First-principles data

ScPb2PS6 (Fm-3m), at 8 GPa / PBEsol / average volume per atom 19 Å³ per atom
strontium titanium trioxide (Amm2) / GW (G₀W₀@PBE) / theoretical smallest valence-to-conduction band gap at the same k-point 4.038 eV [measured: SrTiO3 (cubic perovskite, Pm-3m): smallest direct gap 3.77 eV (single crystal, 300 K, spectroscopic ellipsometry)]
palladium / GFN1-xTB (tight binding) / longitudinal wave velocity of the polycrystalline aggregate 3.791 km/s / S-wave velocity of the polycrystalline material 0.856 km/s / θD from elastic constants 116.0 K [measured: longitudinal speed of sound 4.54 km/s (fcc, 293 K), transverse speed of sound 1900 m/s (fcc), Debye temperature 274 K (compiled low-temperature limit)]
CdCo3O4 (Pm) / PBEsol (remark: not the ground state) / magnetic moment 1.1 Bohr magnetons per atom